First-principles data

PET-OMat-S (machine-learned potential) run on hexagonal SiAl₂ in P6₂22 finished: volume = 16.0 Å^3/atom
rev-vdW-DF2 run on trigonal Mn₂PBr in P3m1 finished: volume = 21.4 Å^3/atom
DFT-PBEsol run on bcc Ag finished: volume = 16.7 Å^3/atom [expt.: Ag (Fm-3m): volume 17.06 Å³/atom (diffraction)]
revPBE+D3(BJ) run on rhombohedral ordered Cd₀.₅Zn₀.₅Se₀.₅Te₀.₅ in R3m, +1.6% isotropic strain within the (0001) plane finished: volume = 28.5 Å^3/atom
SevenNet-0+D3(BJ) (machine-learned potential) run on monoclinic ordered Na₀.₅Li₀.₅MnO₂ in P2, uniaxial [001] strain of -3% finished: volume = 10.2 Å^3/atom
rev-vdW-DF2 run on Mo4SeTe7 in P3m1 finished: volume = 25.0 Å^3/atom
DFT-PBE run on rhombohedral SnC₃Si in R3m finished: volume = 12.0 Å^3/atom
DFT-PBE run on 2H-LiNbS2 in P63/mmc finished: volume = 16.0 Å^3/atom [expt.: volume 15.49 Å³/atom (diffraction)]
DFT (LDA) run on monoclinic NiCl₂ in C2/m (remark: not the ground state) finished: volume = 18.0 Å^3/atom [expt.: NiCl2 (R-3m): volume 20.31 Å³/atom (diffraction)]
DFT-PBE run on hexagonal InTe in P6₃/mmc finished: volume = 31.1 Å^3/atom [expt.: InTe (Fm-3m): volume 29.22 Å³/atom (diffraction)]
DFT-PBE run on tetragonal ordered HfGe₀.₅Si₀.₅O₄ in I4̄, +3% isotropic strain within the (110) plane finished: volume = 10.6 Å^3/atom
rVV10 run on orthorhombic ordered W₀.₂₅Mo₀.₇₅Te₂ in Pmm2 finished: volume = 26.6 Å^3/atom
GFN1-xTB (tight binding) run on β-Ga2O3 in C2/m, +2% uniaxial strain along [010] finished: volume = 11.3 Å^3/atom [expt.: unstrained Ga2O3 (C2/m): volume 10.44 Å³/atom (273 K, diffraction)]
DFT-PBEsol run on monoclinic ordered GaP₀.₅As₀.₅ in Cm, +2.4% isotropic strain within the (010) plane finished: volume = 22.4 Å^3/atom
GFN1-xTB (tight binding) run on tetragonal NbSi₄C₅ in I4̄m2 finished: volume = 11.8 Å^3/atom
MACE-MPA-0 (machine-learned potential) run on monoclinic ordered Ge₀.₅Si₀.₅O₂ in C2, +1.6% isotropic strain within the (001) plane finished: volume = 17.0 Å^3/atom
rVV10 run on monoclinic ordered SnS₀.₅Te₀.₂₅Se₀.₂₅ in Pm, -2.4% isotropic strain within the (001) plane finished: volume = 28.1 Å^3/atom
SevenNet-0 (machine-learned potential) run on TiTaNbC3 in P-3m1, at 2 GPa finished: volume = 10.9 Å^3/atom
DFT-PBE run on tetragonal LaTiSi in I4₁md finished: volume = 24.4 Å^3/atom
DFT-PBEsol run on trigonal Mn₄Sn₂CN in P3̄m1 finished: volume = 12.1 Å^3/atom
rev-vdW-DF2 run on monoclinic ordered SnS₀.₇₅Se₁.₂₅ in Cm finished: volume = 25.1 Å^3/atom
PET-OMat-S (machine-learned potential) run on tetragonal RuCoSi₄ in P4/mmm, at 12 GPa finished: volume = 13.2 Å^3/atom
DFT-PBEsol run on rhombohedral ScAl₃O₆ in R32, ordered R32 structure with 50% unlike-atom pairs finished: volume = 9.3 Å^3/atom
DFT-PBEsol run on monoclinic Co₆PdNi in Pm, -4.5% isotropic strain within the (001) plane finished: volume = 10.3 Å^3/atom